- rhombohedral NaICl₂ in R-3m, neutral missing Na atom, 28-atom supercell: r2SCAN mean outward shift of the defect site's first shell of neighbours 0.053 Å, largest shift of a host atom 0.060 Å
- triclinic MoNCl₃ in P-1, neutral missing Mo atom (site 2 of 2), 40-atom supercell: PBEsol+DMFT largest lasting moment of a d shell in the paramagnet 0.063 μB, largest instantaneous moment of a d shell 1.665 μB
- tetragonal CaAuAl in P4/nmm, (100) surface plane, slab thickness = 10.7 Å: r2SCAN mean distance to the nearest neighbour 2.764 Å, distance between the film's outermost nuclei 8.751 Å, shortest distance between two atoms 2.539 Å
- trigonal Mg₃Y₃Cu₂Zn in P31m, Ni atom occupying a Cu lattice site, 1-in-6 replacement: PBEsol substitution energy -0.30 eV
- tetragonal NiHfAs₂ in P4/nmm, (100) surface plane, slab thickness = 5.7 Å: PBEsol work function 4.51 eV
- Ba₄PbAt₄, (001)-oriented slab, ≈11-Å-thick layer, indices in the ordered crystal's lattice basis: HSE12 theoretical band gap 0.92 eV
- VW2Si6 in C222, (001) surface, 12.9 Å film: HISS theoretical band gap 0.00 eV
- monoclinic AuPS₂ in Pm: r²SCAN+D3(BJ) volume 21.8 Å³/atom
- tetragonal CoNi₃Cu₂Al₆ in P4mm, Hg atom occupying an Al lattice site (site 2 of 6), 16.7% Hg doping: r2SCAN density of states within about 0.4 eV of the Fermi level 0.337 states/eV per atom, spin polarisation near the Fermi level 4.57 %, net spin moment of the cell 0.593 μB, largest spin moment on one atom 0.690 μB
- trigonal Nb₅V₂CN₆ in P3m1, P atom occupying a N lattice site (site 2 of 6), 16.7% P doping: AM05 density of states within about 0.4 eV of the Fermi level 0.340 states/eV per atom
- palmierite-type Sr₃V₂O₈, Sn atom occupying a vanadium lattice site, 25% Sn doping: TASK net spin moment of the cell 1 μB
- Pb2CN2Br2 in C2/m: GLLB-SC electron effective mass 0.61 m_e
- orthorhombic Sr₂PtH₆ in Cmce, (110) surface plane, slab thickness = 7.7 Å: HSE06 distance between the film's outermost nuclei 7.050 Å, shortest distance between two atoms 1.649 Å
- La4Te3S in R-3m: v2-sregTM density of states within about 0.4 eV of the Fermi level 0.625 states/eV per atom
- cubic NbO in Pm-3m, Pt atom occupying a Nb lattice site, 1-in-12 replacement: HSE06 density of states within about 0.4 eV of the Fermi level 0.279 states/eV per atom
- orthorhombic La₃Ga₃Ge in Imm2, (010) surface plane, slab thickness = 8.8 Å: PBEsol surface energy 1.25 J/m2
- tetragonal Pt₄NiAu in P4/mmm, (101) surface plane, slab thickness = 10.7 Å: r2SCAN surface energy 1.73 J/m2
- tetragonal Y₃Fe₂B₂N₃ in I4/mmm: vdW-DF2 (remark: doubtful: it includes the strain energy of another functional's geometry) formation energy -1.17 eV/atom
- tetragonal Ti₅RhPd₄ in P4/mmm: HSE06 theoretical band gap 0.00 eV
- rhombohedral Ga₂Al₃N₃P₂ in R3m: r2SCAN density of states within about 0.4 eV of the Fermi level 0.058 states/eV per atom
- cubic TaMn₄Rh in F-43m, vanadium atom occupying a Mn lattice site, 1-in-16 replacement: TM (remark: doubtful: the average over energy may be far from the value at the Fermi level itself, and can even change the other way) density of states within about 0.4 eV of the Fermi level 1.198 states/eV per atom
- Au₃InGaSb, (100)-oriented slab, ~8 Å thick, indexed on the ordered crystal's axes, outermost In replaced by Cd: r2SCAN density of states within about 0.2 eV of the Fermi level 0.235 states/eV per atom
- cubic CeMnNi₄ in F-43m, Er atom occupying a Ce lattice site, 1-in-4 replacement: MACE-MPA-0 (machine-learned potential) substitution energy -0.09 eV
- trigonal ordered In₀.₁₂₅Ga₀.₂₅Al₀.₆₂₅N in P3m1, Sn atom occupying an In lattice site, 1-in-4 replacement: r2SCAN theoretical widest gap near the Fermi level 1.826 eV, theoretical gap between filled and empty levels 0.000 eV
- orthorhombic CsOsNO₃ in Pnma: PBEsol volume 20.3 Å³/atom [experiment: volume 20.53 Å³/atom (diffraction)]
- trigonal Sr₃VSi₂O₈ in P-3m1, neutral missing Sr atom (23-fold site), 42-atom supercell: r2SCAN (remark: doubtful: the cell's symmetry or starting geometry may have kept it from a lower structure) largest spin moment on one atom 1.892 μB
- orthorhombic CdHg₂STe₂ in Imm2, (100) surface plane, slab thickness = 11.2 Å: HISS+SOC theoretical band gap 1.29 eV
- orthorhombic CsRbCdPb in Ama2: PBEsol formation energy -0.16 eV/atom
- monoclinic ScTe₂ in C2/m: PET-MAD-S 1.6 (machine-learned potential) volume 27.3 Å³/atom
- cubic Sr₂MgAg in Fm-3m, Ba atom occupying a Sr lattice site, 1-in-16 replacement: r2SCAN substitution energy 0.02 eV
- monoclinic ordered Hf₁.₂₅Zr₀.₇₅N in Cm: PBEsol volume 15.5 Å³/atom
- K3CoN6O12 in Fm-3, neutral O interstitial, 44-atom cell, from the pure elements: HSE06 (remark: doubtful: it includes the strain energy of another functional's geometry) formation energy 0.31 eV